DFT results

PBE run on anatase-type ZrO2 (space group I41/amd), (001) surface, 5.3 Å film finished: calculated smallest direct gap = 3.771 eV; vs lab value: bulk ZrO2 (monoclinic, P21/c): smallest direct gap 5.3 eV (electron energy loss spectroscopy)
LDA run on theta-Al2O3(100) surface, 17.4 Å film finished: calculated smallest direct gap = 4.772 eV; vs lab value: bulk Al2O3 (α, R-3c): band gap 8.8 eV (300 K)